Compound & Symmetry & System & Functional & Remark & Result & expt. \\
\hline
Cs$_3$LuBrCl$_5$ & P1, #1 & - & GGA-PBEsol & - & computed band gap 4.79 eV & - \\
TaOs$_2$In & Fm-3m, #225 & - & GGA-PBEsol & - & computed band gap 0.00 eV & - \\
Ta$_4$Nb$_2$MoW$_5$ & I4mm, #107 & - & r²SCAN & - & density of states within about 0.4 eV of the Fermi level 0.728 states/eV per atom; highest zone-centre vibration of the computed cell 246.4 cm⁻¹; energy of mixing from Ta2NbMo3 and Ta2NbW3 in the P4/mmm structure 0.003 meV/atom & - \\
Ba2YTaO6 & C2/m & - & MACE-MPA-0 (machine-learned potential) & - & volume 15.6 Å³/atom & - \\
Sc$_2$Sn$_2$O$_7$ & C2/m, #12 & - & rigid-ion Morse (force field) & - & highest zone-centre vibration of the computed cell 983.2 cm⁻¹ & - \\
CaMg2Bi2 & P-3m1 & -0.75% biaxial strain in the (0001) plane & vdW-DF3-opt2 & - & energy relative to the unstrained cell 0.923 meV/atom; mean in-plane stress, positive in tension -0.658 GPa & - \\
WN & Pm-3m & - & PET-OMAD-S (machine-learned potential) & - & bulk modulus 353 GPa & WN (P-6m2): bulk modulus 342 GPa (powder, hydrostatic volume compression) \\
HfCo3Al2 & P4/mmm & - & GGA-PBEsol & without LO-TO splitting & top optical phonon 384 cm-1 & - \\
RbLiMgS$_2$ & I-4m2, #119 & - & GGA-PBEsol & - & elastic constant C13 13.48 GPa; elastic constant C33 43.00 GPa; elastic constant C44 8.50 GPa; longitudinal speed of sound in a polycrystal 4.280 km/s; transverse speed of sound in a polycrystal 2.428 km/s; elastic Debye temperature 283.6 K & - \\
SrCN$_2$ (strontium carbodiimide) & C2/m, #12 & - & HSE06+BSE & - & binding energy of the lowest direct exciton 1.010 eV; refractive index at 589 nm with excitons 1.847 & - \\
TiSnSe2Te2 & C2/m & - & MS0 & - & density of states within about 0.2 eV of the Fermi level 0.422 states/eV per atom & - \\
HgIn$_4$P$_4$S & R3m, #160 & - & r²SCAN & - & lattice constant a 4.176 Å; lattice constant c 51.28 Å; density 5.248 g/cm³; mean distance to the nearest neighbour 2.523 Å & - \\
Na$_2$CuRhCl$_6$ & R3, #146 & - & PET-OMat-S+D3(BJ) (machine-learned potential) & doubtful: it relaxed to a cell whose proportions differ from the given one's by over 8% & bulk modulus 26 GPa & - \\
Co$_2$PtNi & I4/mmm, #139 & -2% (100) biaxial strain & r²SCAN & - & lowest optical phonon at the zone centre (negative if imaginary) 155.3 cm⁻¹ & - \\
Ag$_3$Cu$_2$In & P-6m2, #187 & - & GGA-PBEsol & - & resistivity times mean free path, ρλ (along c) 11.94 10⁻¹⁶ Ω m² & - \\
InAl3Sb2As2 & Cm & - & MACE-MPA-0 (machine-learned potential) & - & bulk modulus 53 GPa & - \\
HgGeSb$_2$ & R-3m, #166 & keeping the InGeSb$_2$ lattice & r²SCAN & - & computed band gap 0.00 eV & - \\
HfZrC & Pmn2$_1$, #31 & keeping the HfTiC lattice & r²SCAN & doubtful: two programs disagree under PBEsol & mean distance to the nearest neighbour 2.179 Å; mean distance from the Zr site to its 3 nearest neighbours 2.226 Å & - \\
In$_4$N$_3$As & P3m1, #156 & under uniaxial strain of -1.2% in the [0001] direction & GGA-PBEsol & - & volume 18.0 Å³/atom & - \\
Cr$_2$IrAu$_5$ & I4/mmm, #139 & - & DFT-LDA & - & net moment 0.99 μB/atom & - \\
NbFe$_4$Au & F-43m, #216 & keeping the ZrFe$_4$Au lattice & HSE & - & density of states within about 0.2 eV of the Fermi level 0.347 states/eV per atom; spin polarisation near the Fermi level -0.80 %; largest spin moment on one atom 3.135 μB & - \\
VSi$_3$C$_4$ & Cm, #8 & - & r²SCAN & - & net moment 0.12 μB/atom & - \\
ordered Al$_{0.2}$Ga$_{0.8}$N & I4/m, #87 & - & GGA-PBEsol & - & hole mass (harmonic mean over directions) 0.573 m_e; shear modulus (Hill average) 164.0 GPa; Young's modulus (Hill average) 400.3 GPa; elastic constant C11 416.2 GPa; elastic constant C12 125.3 GPa & - \\
MgSrRh$_4$ & F-43m, #216 & - & TM & - & energy of formation -0.11 eV/atom & - \\
YSH & P-6m2, #187 & under biaxial strain of +1.6% in the (11-20) plane, other dimensions fixed & AM05 & - & computed smallest direct gap 1.933 eV & - \\
Hf$_2$CuH$_2$ & I4/mmm, #139 & keeping the Hf$_2$PdH$_2$ lattice & GGA-PBEsol & - & resistivity times mean free path, ρλ (along c) 12.69 10⁻¹⁶ Ω m² & - \\
VTaRh$_6$ & P4/mmm, #123 & - & r²SCAN & - & volume 13.9 Å³/atom & - \\
Y$_2$NiP & Amm2, #38 & - & mBEEF & - & density of states within about 0.2 eV of the Fermi level 0.674 states/eV per atom; mean Fermi velocity 2.707 10⁵ m/s & - \\
Pt2CuZn & Fm-3m & - & HSEsol & - & computed band gap 0.00 eV & - \\
Rh$_2$CuAl & I4/mmm, #139 & keeping the Pt$_2$CuAl lattice & r²SCAN & without LO-TO splitting & top optical phonon 266 cm-1 & - \\
Sr$_2$CuO$_3$ (distrontium copper trioxide) & Immm, #71 & under uniaxial strain of -1% in the [001] direction & r²SCAN & - & lattice constant a 3.519 Å; lattice constant b 3.943 Å; lattice constant c 12.46 Å; density 5.509 g/cm³; mean distance to the nearest neighbour 2.116 Å; shortest distance from Cu to its first shell of neighbours 1.924 Å & Sr2CuO3 (orthorhombic chain cuprate, Immm): a = 12.72, b = 3.904, c = 3.496 Å (powder X-ray diffraction, on the paper's own axes) \\
KCdF2Br & P4/mmm & - & HSE & - & volume 22.2 Å³/atom & - \\